Calculated properties

## wurtzite-derived β-CuGaO₂, biaxially strained by -1.5% in the (100) plane, cell otherwise fixed
PET-OMat-S (machine-learned potential) results
remark: without LO-TO splitting
top optical phonon: 667 cm⁻¹
experiment: unstrained CuGaO2 (rhombohedral delafossite, R-3m): highest zone-centre phonon 729 cm⁻¹ (Raman spectroscopy)

## Ge3Si [R-3m], +2% biaxial strain in the (0001) plane
DFT-PBEsol results
strain normal to the (0001) plane: -0.777 %

## MoIr [R3̄m, no. 166], under biaxial strain of +3% in the (0001) plane
PBE+SOC results
density of states within about 0.2 eV of the Fermi level: 0.840 states/eV per atom
mean Fermi velocity: 5.771 10⁵ m/s

## InGaAl₂O₆ [R3, no. 146], R3 site ordering, fraction of unlike pairs = 88%
BLYP+D3 results
remark: doubtful: it includes the strain energy of another functional's geometry
energy relative to the R3 order with 25% unlike pairs: 12.43 meV/atom

## Ti₅Nb₂NiSi₈ [Pm, no. 6]
DFT-PBEsol results
density of states within about 0.4 eV of the Fermi level: 0.478 states/eV per atom

## Hf₃ZrO₈ [Amm2, no. 38], -2% uniaxial strain parallel to [001]
MACE-MPA-0 (machine-learned potential) results
volume: 11.2 Å³ per atom

## GeP, free-standing 2D crystal
r²SCAN+D3(BJ) results
electron affinity: 3.89 eV

## W₂PtSi₃ [Cm, no. 8]
DFT-r2SCAN results
theoretical band gap: 0.00 eV

## TiVS4 [P-3m1], -1.6% biaxial strain in the (0001) plane
DFT (LDA) results
density of states within about 0.2 eV of the Fermi level: 0.527 states/eV per atom
spin polarisation near the Fermi level: 4.37 %
largest spin moment on one atom: 0.331 μB

## Ag2AlBZrO6 [R3m]
DFT-PBE results
remark: doubtful
hole mass (harmonic mean over directions): 3.284 m_e

## NbSeTe [P-6m2], P-6m2 order with 30% unlike pairs
PBE+D3(BJ) results
volume: 23.0 Å³ per atom

## FeGaO₃ [R32, no. 155]
DFT-r2SCAN results
remark: not the ground state; doubtful: it includes the strain energy of another functional's geometry
energy of formation: -1.81 eV per atom